Simulation summary

Compound	Symmetry	System	Theory	B_0 [GPa]	experiment
LiTiRhPb	F-43m	-	PET-OMat-S (machine-learned potential)	118	-
Mo2VReS8	Imm2	-	PET-OMat-S+D3(BJ) (machine-learned potential)	56	-
CdO	Fm-3m	on the lattice of CaO	optPBE-vdW	109	CdO (Fm-3m): bulk modulus = 150 GPa (powder, high-pressure X-ray diffraction)
CdAt2	I-42d	-	HISS	6	-